* GeSb2Se2Te2 (R3m), two-dimensional (2D) nanosheet, layer count 1: DFT-LDA (remark: doubtful: it includes the strain energy of another functional's geometry) ΔHf -0.12 eV atom⁻¹
* SnPbSi2CGe3 (Pm): MACE-MPA-0 (machine-learned potential) ΔHf 0.33 eV atom⁻¹
* BiSbSeTe2 (Pm): DFT-LDA (remark: doubtful: it includes the strain energy of another functional's geometry) ΔHf -0.20 eV atom⁻¹
* Sn3GeS6Se2 (P1): DFT (PBEsol) ΔHf -0.31 eV atom⁻¹
* normal spinel Mg2SnO4 (Fd-3m): r2SCAN meta-GGA (remark: doubtful: it includes the strain energy of another functional's geometry) ΔHf -2.54 eV atom⁻¹
* BiSbTe3 (R3m), sheet, 1 layer: r2SCAN+D4 (remark: doubtful: it includes the strain energy of another functional's geometry) ΔHf -0.15 eV atom⁻¹
* titanium disulfide (Pca21): r2SCAN meta-GGA ΔHf -1.32 eV atom⁻¹ [lab value: TiS2 (P-3m1): formation enthalpy = -407 kJ/mol (powder, thermochemical tables of Kubaschewski et al.)]
* GeBiSbTe4 (R3m): DFT-LDA ΔHf -0.12 eV atom⁻¹
* wurtzite GaN (P63mc): DFT (PBE) ΔHf -0.46 eV atom⁻¹ [lab value: formation enthalpy = -100 kJ/mol]
* cesium iodide (Fm-3m): MACE-MPA-0 (machine-learned potential) ΔHf -1.68 eV atom⁻¹ [lab value: CsI (Pm-3m): formation enthalpy = -337 kJ/mol, or -1.75 eV/atom (298 K)]
* niobium diselenide (P63/mmc), two-dimensional (2D) nanosheet, layer count 1: DFT-LDA (remark: doubtful: it includes the strain energy of another functional's geometry) ΔHf -0.82 eV atom⁻¹
* BiAsSb2S2Te4 (Cm): PBE+D3(BJ) ΔHf -0.16 eV atom⁻¹
* monoclinic gallium telluride (C2/m): PET-MAD-S 1.6 (machine-learned potential) (remark: doubtful: it includes the strain energy of another functional's geometry) ΔHf -0.45 eV atom⁻¹ [lab value: formation enthalpy = -78.8 kJ/mol, or -0.40835 eV/atom (298 K, calorimetry)]
* scheelite-type PbWO4 (I41/a): WC ΔHf -1.97 eV atom⁻¹ [lab value: formation enthalpy = -1121 kJ/mol (tetragonal)]
* WGeSi (I4mm): optB88-vdW ΔHf 0.01 eV atom⁻¹
* Al4C (R-3m): SevenNet-l3i5 (machine-learned potential) ΔHf 0.32 eV atom⁻¹
* HfZrTiGeO8 (P2): DFT (PBEsol) ΔHf -2.97 eV atom⁻¹
* Ni3Ga4 (C2/m): SevenNet-0 (machine-learned potential) ΔHf -0.34 eV atom⁻¹
* HfZrTi2Si8 (Cm): DFT (PBE) (remark: doubtful: it includes the strain energy of another functional's geometry) ΔHf -0.57 eV atom⁻¹
* NbMoN2 (P-6m2): PET-MAD-S 1.6 (machine-learned potential) ΔHf -0.76 eV atom⁻¹
* Mg8ZnCdO10 (C2/m): MACE-MPA-0 (machine-learned potential) ΔHf -2.50 eV atom⁻¹
* In2GaAl3Sb6 (Cm): r2SCAN meta-GGA ΔHf -0.24 eV atom⁻¹
* germanium diselenide (Fdd2): DFT (PBE) ΔHf -0.27 eV atom⁻¹ [lab value: GeSe2 (P21/c): formation enthalpy = -102 kJ/mol (by combustion calorimetry in fluorine)]
* SiGe3S4Se4 (P1): DFT-LDA ΔHf -0.37 eV atom⁻¹